Calculated properties

rhombohedral TlBiSTe in R3m by GGA-PBEsol -> density 7.980 g/cm³, mean distance to the nearest neighbour 2.981 Å, lattice constant a 4.286 Å, lattice constant c 22.48 Å, mean distance from the Tl site to its 6 nearest neighbours 3.239 Å
Co2Ni3Si10 in Immm by GGA-PBEsol -> volume 12.7 Å³ per atom
trigonal TiAlN2 in P3m1 by r²SCAN -> volume 11.4 Å³ per atom
hexagonal La3CuSnSe7 in P63, (0001) plane strained biaxially by +2% by PET-OMAD-S (machine-learned potential) -> energy relative to the unstrained cell 4.718 meV/atom, mean in-plane stress, positive in tension 1.423 GPa
hexagonal TiC in P-6m2 by HSE (remark: doubtful: it includes the strain energy of another functional's geometry) -> energy of formation -0.24 eV per atom [expt.: TiC (Fm-3m): formation enthalpy = -44.1 kcal/mol (298 K)]
orthorhombic Ni2CuAgIn2 in Amm2 by r²SCAN -> density of states within about 0.2 eV of the Fermi level 0.444 states/eV per atom
CaZnO2 in Pmmn by HSE06+BSE -> refractive index at 589 nm with excitons 2.102
CsNbO3 in P4mm by r2SCANh -> theoretical band gap 2.88 eV
tetragonal ScCrFe2C in P4/mmm by HSE03 -> net moment 1.23 μB per atom
orthorhombic Bi2SbS4 in Imma, [100] axis strained uniaxially by +1% by GGA-PBEsol -> volume 25.9 Å³ per atom
rhombohedral In5GaAlAs7 in R3m by r²SCAN -> energy of formation -0.15 eV per atom
orthorhombic Cr5Co in Cmmm by GGA-PBEsol (remark: doubtful) -> density of states within about 0.2 eV of the Fermi level 0.763 states/eV per atom, spin polarisation near the Fermi level 41.95 %, largest spin moment on one atom 1.119 μB, magnetocrystalline anisotropy (positive for an easy axis) 0.002 meV/atom, magnetocrystalline anisotropy per volume (positive for an easy axis) 0.034 MJ/m³, orbital moment of the most magnetic element 0.042 μB
V2Pd3 in I4/mmm, +3% uniaxial strain along [110], other dimensions held by r²SCAN -> density of states within about 0.2 eV of the Fermi level 0.998 states/eV per atom, energy relative to the unstrained cell 9.419 meV/atom, uniaxial stress, positive in tension 7.232 GPa
tetragonal Cu2CdHfSe4 in I-42m, uniaxial ε_[001] = +1%, ε_⊥ = 0 by HSE -> theoretical band gap 2.02 eV
monoclinic Cr2ZrS4 in C2/m, ferromagnetic (100) sheets with alternating magnetization by r²SCAN -> density 4.141 g/cm³, mean distance to the nearest neighbour 2.437 Å
CsTlRuF6 in F-43m by AM05 -> net moment 0.22 μB per atom
orthorhombic PbCd2SnTe4 in Pmmm by HSE -> theoretical band gap 0.00 eV
tetragonal GdCdAsO in P4/nmm by v2-sregTM -> net moment 1.75 μB per atom
B8 MgTe by RPA@r2SCAN -> energy of formation -1.07 eV per atom [expt.: MgTe (P63mc): formation enthalpy = -208 kJ/mol (powder, tabulated experimental enthalpy)]
trigonal Y2Ag4In3 in P-3m1 by PET-OMat-S (machine-learned potential) -> volume 22.1 Å³ per atom
cubic Cs2SeI6 in Fm-3m by PET-MAD-S 1.6 (machine-learned potential) -> lowest optical phonon at the zone centre (negative if imaginary) 12.01 cm⁻¹
monoclinic Ca2Ni3PdGe2P2 in C2, keeping the Ca2PdRh3Ge2P2 lattice by r²SCAN -> density of states within about 0.2 eV of the Fermi level 0.559 states/eV per atom
trigonal Co3CuIn2 in P3m1 by HSE (remark: doubtful: it includes the strain energy of another functional's geometry) -> energy of formation 0.23 eV per atom
orthorhombic ordered Zn0.5Cd0.5S0.5Se0.25Te0.25 in Amm2 by Stillinger-Weber (force field) -> shear modulus (Hill average) 33.19 GPa, Young's modulus (Hill average) 85.53 GPa, Poisson's ratio (Hill average) 0.289, longitudinal speed of sound in a polycrystal 4.645 km/s, transverse speed of sound in a polycrystal 2.532 km/s, elastic Debye temperature 287.1 K